Computed values

CsAuGa in Cmce by r²SCAN => density 6.74 g/cm³, cohesive energy 2.54 eV/atom, states at Fermi level 0.272 per eV per atom
PtTeS in P6₃/mmc by r²SCAN+rVV10 => volume 25.4 Å³ per atom
LiLaAu₄O₈ in I4̄ by HSE => calculated least direct gap 3.20 eV
Pb₂Fe₄Cr₂O₁₁ in R3 by r²SCAN+U => density 5.65 g/cm³, energy above competing phases 69 meV/atom
Re3Fe in P63/mmc by r²SCAN => largest atomic moment 2.27 μB, magnetisation 0.36 T, size of the spin polarisation at Fermi level 59 %, lead of parallel spins over the best other order 54 meV per magnetic atom
KZnGaAs2 in P3m1 by r²SCAN => bulk modulus 42 GPa
Co2Ir3Pd3 in P-3m1 by r²SCAN => net magnetic moment 0.74 μB per atom
KCrIBr₂ in P4/mbm by r²SCAN+rVV10 => volume 29.7 Å³ per atom
Mn₂SiO₄ (manganese(II) orthosilicate) in Fddd by r²SCAN+U => largest altermagnetic splitting 0.58 eV, mean altermagnetic splitting 0.150 eV, lead of the best altermagnetic order over the best other 8.3 meV per magnetic atom
FrSrSb in P-6m2 by r²SCAN+rVV10 => volume 52.3 Å³ per atom
MnTaO₄ in P1̄ by a Pourbaix diagram (r²SCAN+U, with tabulated energies of ions and oxides) => largest share of its atoms other than O and H that dissolve or leave as gas at pH 0 from 1.23 to 1.8 V 50 %, volume of the solids with oxygen that it turns into where it is least stable at pH 0 from 1.23 to 1.8 V, over its own 0.6, largest driving force to decompose in water at pH 0 from 1.23 to 1.8 V 0.24 eV per atom
Mg3PoSe2 in I-4m2 by HSE => calculated band gap 2.05 eV
Ca₂Fe₂O₅ (dicalcium ferrite) in Pmc2₁ by r²SCAN+U => largest atomic moment 3.84 μB, magnetisation 0.00 T, lead of parallel spins over the best other order -238.6 meV per magnetic atom [experimental value: Ca2Fe2O5 (Pnma): ordered moment 4.5 μB (for Fe, 4.2 K)]
TlInP₂ in P4̄2₁m by r²SCAN+rVV10 => density 5.97 g/cm³, cohesive energy 3.13 eV/atom
Rb₂Nb₂O₅S in P4mm by r²SCAN+rVV10 => bulk modulus 70 GPa
Ho5O5Br3Cl2 in C2/m by r²SCAN+rVV10 => density 6.78 g/cm³, energy above competing phases 11 meV/atom